Calculated properties

Calculations on In$_{2}$SeS (space group R3m, #160) with PBE+D3(BJ) yield a CBM effective mass of 0.10 mₑ.

Calculations on B20-type manganese monogermanide with MACE-MPA-0 (machine-learned potential) yield a volume per atom of 13.4 Å³ per atom.

Calculations on NbSiC$_{2}$ (space group Cm, #8) with GGA-PBE yield a ΔH$_{f}$ of 0.02 eV per atom.

With r²SCAN, we obtain for Mg$_{6}$Al$_{2}$ScGaO$_{12}$ (space group Pm, #6) a CBM effective mass of 0.39 mₑ.

As measured, Sb4S3Se3 (alloy, Pnma) has a band gap of 1.33 eV (nanostructure, optical absorption). Calculations on Sb$_{4}$S$_{3}$Se$_{3}$ (space group Pmc2$_{1}$, #26) with rev-vdW-DF2 yield a calculated band gap of 0.85 eV.

Calculations on Ga incorporated on the Si sublattice (site 4 of 5) in GeSi$_{5}$N$_{8}$ (space group Pm, #6) (10% Ga substitution) with r²SCAN yield an a of 7.724 angstrom, a lattice parameter b of 2.954 angstrom, a lattice constant c of 7.730 angstrom, an average of the 4 shortest interatomic distances from the doping site of 1.860 angstrom and a per-atom volume change ΔV/V$_{0}$ of 2.348 %.

Calculations on tetragonal CsTlI2Br (space group P4/mmm) with LDA yield a density of states within about 0.4 eV of the Fermi energy of 0.199 states/eV per atom.

Calculations on SnSi$_{3}$GeC$_{5}$ (space group C222$_{1}$, #20) with r²SCAN yield a ΔH$_{f}$ of 0.06 eV per atom.

With HSE, we obtain for a 2D slab of MoSTe (space group P$\bar{3}$m1, #164) (1L nanosheet) a calculated E$_{g}$ (direct) of 2.083 eV.

Calculations on the (110) surface of TiRuTe (space group F-43m) (6.4 Å film) with r²SCAN yield an E$_{vac}$ − E$_{CBM}$ of 3.80 eV.

Calculations on the (010) surface plane of Li$_{2}$SbNbO$_{6}$ (space group Amm2, #38) (10.0 Å thin film) with MACE-MPA-0 (machine-learned potential) yield a surface energy σ of 0.20 J m-2.

Calculations on a neutral missing Ga atom (site 3 of 3) in a sheet of AlGa$_{5}$Se$_{6}$ (36-atom supercell) with GGA-PBE yield a thickness excluding van der Waals radii of 5.124 angstrom, a mean outward displacement of first-shell atoms from the defect site of -0.677 angstrom and a largest atomic shift in the host crystal of 2.261 angstrom.